First-principles data

CdHgSe2 (R3m) was studied in PET-OMAD-S (machine-learned potential), where its atomic volume equals 28.5 Å3/atom.
Within PET-OMAD-S (machine-learned potential), Ti3ZrSi4 (Pmm2) is found to have an atomic volume of 15.1 Å3/atom.
GaBN2 (P3m1) was studied in optB88-vdW, where its atomic volume equals 8.9 Å3/atom.
Sn2SiGeO8 (Pmmm) was studied in DFT-r2SCAN, where its atomic volume equals 10.4 Å3/atom.
Within DFT-PBEsol, Zn3MgS4 (Cm) is found to have an atomic volume of 20.1 Å3/atom.
Within DFT-PBE, Sb2Pb2O7 (Fd-3m) (uniaxial strain ∥ [110]: +2%) is found to have an atomic volume of 14.7 Å3/atom. Experiment gives unstrained Sb2Pb2O7 (Fd-3m) a volume of 12.78 Å³/atom (diffraction).
Within DFT-r2SCAN, Nb5ZrN6 (R32) is found to have an atomic volume of 11.1 Å3/atom.
AlIn3O6 (R3) (R3 order with 50% unlike pairs) was studied in DFT (LDA), where its atomic volume equals 11.3 Å3/atom.
Au2ZnSiSe4 (I-4) was studied in optB88-vdW, where its atomic volume equals 24.8 Å3/atom.
Within DFT-r2SCAN, GeSiO4 (Cmmm) is found to have an atomic volume of 8.5 Å3/atom.
Within PET-MAD-S 1.6 (machine-learned potential), AlTlAs2 (P4/mmm) is found to have an atomic volume of 22.5 Å3/atom.
Mo2P3F3 (Cmmm) (under 1.5 GPa) was studied in DFT-r2SCAN, where its atomic volume equals 20.0 Å3/atom.